Crystal & Space group & Case & Functional & Remark & Result & measured \\
\hline
CsNaTe & Pnma, No. 62 & - & r²SCAN+rVV10 & - & ground-state exciton binding energy including lattice screening 0.0830 eV; phonon-screened radius of the lowest exciton 13.0 Å; energy below which phonons contribute 90% of the ionic screening 21 meV; fraction of the lowest exciton's binding energy lost to lattice screening 41 %; direct-exciton binding energy E$_b$ divided by the energy ħω of the highest polar modes 3.96 & - \\
P4N4Cl8 & I-42m & - & r²SCAN+D4 & - & volumetric mass density 1.89 g cm⁻³; formation energy ΔE$_{cp}$ relative to the most competing phases 26 meV/atom & P4N4Cl8 (Pnma): density = 1.99 g/cm³ (293 K) \\
wulfenite (lead molybdate) & - & - & DFT-r2SCAN & - & CBM effective mass 1.17 m₀ & - \\
AsPO4 & P21 & - & DFT-HSE06 & - & calculated minimum direct energy gap 5.90 eV; volumetric mass density 3.50 g cm⁻³; formation energy ΔE$_{cp}$ relative to the most competing phases 13 meV/atom & - \\
B2DyIr3 & P6/mmm, #191 & - & PBEsol with the coupling to phonons & - & electronic specific heat coefficient γ 8.30 mJ/(mol K²) & - \\
Mg$_6$CoGe$_2$H$_6$ & I4/mmm, No. 139 & - & DFT-r2SCAN & - & magnetic moment 0.00 μ_B/atom & - \\
Ba2ZrO3F2 & I-4m2 & - & r²SCAN+rVV10 & - & magnetic moment 0.00 μ_B/atom & - \\
NaCaPt$_2$P$_2$ & P$\bar{3}$m1, No. 164 & - & DFT-PBE & - & enthalpy of formation -0.83 eV per atom & - \\
N$_3$O$_5$F & P1, No. 1 & - & r²SCAN+D4 & - & calculated energy gap 2.60 eV & - \\
HgCdPCl & C2/m, No. 12 & - & r²SCAN+rVV10 & - & cell volume per atom 24.1 Å^3/atom & - \\
Ru$_{2}$UB$_{2}$C & I4/mmm & - & DFT-r2SCAN & - & calculated energy gap 0.00 eV & - \\
LiBaP & P6$_3$/mmc, No. 194 & - & DFT-r2SCAN & - & magnetic moment 0.00 μ_B/atom & - \\
Pd$_3$PbH & Pm$\bar{3}$m, No. 221 & - & DFT-r2SCAN & - & enthalpy of formation -0.23 eV per atom & - \\
thallium metavanadate & Pbcm, No. 57 & - & DFT-r2SCAN & - & magnetic moment 0.00 μ_B/atom & - \\
HfRuP & Pnma & - & DFT-r2SCAN & - & volumetric mass density 11.52 g cm⁻³; formation energy ΔE$_{cp}$ relative to the most competing phases -113 meV/atom; energy of cohesion 6.51 eV per atom; density of states at the Fermi level 0.59 per eV per atom & - \\
K$_2$MgNi$_3$O$_8$ & R$\bar{3}$m, No. 166 & temperature: 300 & Boltzmann equation in PET-OMat, on a structure that the potential relaxed and DFT didn't & - & mean LTC at room temperature (phonon Boltzmann equation, machine-learned force field) 8.11 W/m-K; κ$_{ph}$ at room temperature along the most thermally conductive direction, from the BTE using a machine learning potential (MLP) 10.20 W/m-K; smallest eigenvalue of κ$_{lat}$ (ML potential, phonon BTE, T = 300 K) 3.93 W/m-K; ratio of largest to smallest principal lattice thermal conductivity at room temperature from the phonon Boltzmann equation with a machine-learnt potential 2.59; direction-averaged LTC in the isotopically pure limit at room temperature (MLP-based phonon BTE) 8.30 W/m-K; average phonon broadening relative to mode frequency at room temperature from the BTE with a machine-learning force field 1.0 % & - \\
Cs2BrCl5 & P21/m & - & DFT-HSE06 & - & magnetic moment 0.00 μ_B/atom & - \\
MoCoLi$_{3}$O$_{5}$ & P$\bar{1}$ & - & r²SCAN+U & the magnetic order is undecided & maximum local magnetic moment 2.57 μ_B; saturation magnetization 0.00 T; FM stabilisation energy against the most favourable competing order -11 meV per magnetic atom & - \\
magnesium molybdate & P$\bar{4}$3m, No. 215 & - & DFT-r2SCAN & - & volumetric mass density 3.81 g cm⁻³; energy of cohesion 5.50 eV per atom & - \\
NbCO$_4$ & Cmmm, No. 65 & - & r²SCAN+D4 & - & magnetic moment 0.00 μ_B/atom & - \\
CaPb2AuO6 & Cmmm & - & DFT-r2SCAN & - & magnetic moment 0.00 μ_B/atom & - \\
ZnAsP & I2$_1$2$_1$2$_1$, No. 24 & - & DFT-HSE06 & - & enthalpy of formation -0.18 eV per atom & - \\
sodium orthoniobate & P1, No. 1 & - & DFT-r2SCAN & - & cell volume per atom 13.4 Å^3/atom & Na3NbO4 (C2/m): volume = 12.25 Å³/atom (300 K, diffraction) \\
sodium zinc antimonide & P4/nmm, No. 129 & - & DFT-r2SCAN & - & cell volume per atom 24.2 Å^3/atom & volume = 24.61 Å³/atom (diffraction) \\